Simulation summary

HfPt4S4Se6 (space group Cm), freestanding sheet, 1 layer; EV93; calculated lowest direct band-gap energy E_dir: 0.950 eV
Cd2Zn2S3Se (space group R3m), (11-20) surface, 8.0 Å film; HSE06; calculated lowest direct band-gap energy E_dir: 2.797 eV
(11-20)-oriented ordered Hg0.75Zn0.25Te surface (space group R3m), 11.3 Å film; HSE06; calculated lowest direct band-gap energy E_dir: 1.268 eV
(010)-oriented Bi2F8Zn surface (space group C2/m), 3.7 Å film; r²SCAN; calculated lowest direct band-gap energy E_dir: 4.453 eV
(11-20)-oriented Cs2HgK2Sb2 surface (space group R-3m), 6.1 Å film; GGA-PBEsol; calculated lowest direct band-gap energy E_dir: 0.778 eV
(100)-oriented tetragonal zircon BiO4V surface (space group I41/amd), 7.3 Å film; r2SCAN+D3(BJ)-ATM; calculated lowest direct band-gap energy E_dir: 3.432 eV
AuAlS2 (space group P2/c), (010) surface, 3.5 Å film; HSE03; calculated lowest direct band-gap energy E_dir: 2.680 eV
(100)-oriented ordered PbSe0.5Te0.5 surface (space group Pmmn), 4.4 Å film; HSE12; calculated lowest direct band-gap energy E_dir: 1.913 eV [expt.: bulk PbSe0.5Te0.5 (alloy, Fm-3m): band gap = 0.3 eV (300 K, optical gap)]
(10-10)-oriented CsH surface (space group P63/mmc), 18.6 Å film; HSE06; calculated lowest direct band-gap energy E_dir: 2.304 eV [expt.: CsH (Fm-3m): band gap = 4.4 eV (at zero pressure)]
BiO3Sc (space group Pnma); HSE06; calculated lowest direct band-gap energy E_dir: 4.097 eV
(10-10)-oriented rhombohedral BaBiO3 surface, 7.1 Å film; GGA-PBEsol; calculated lowest direct band-gap energy E_dir: 1.054 eV
CdHg2SSe2 (space group Cmc21); HISS; calculated lowest direct band-gap energy E_dir: 0.974 eV; directionally averaged hole effective mass (harmonic mean): 0.214 m_0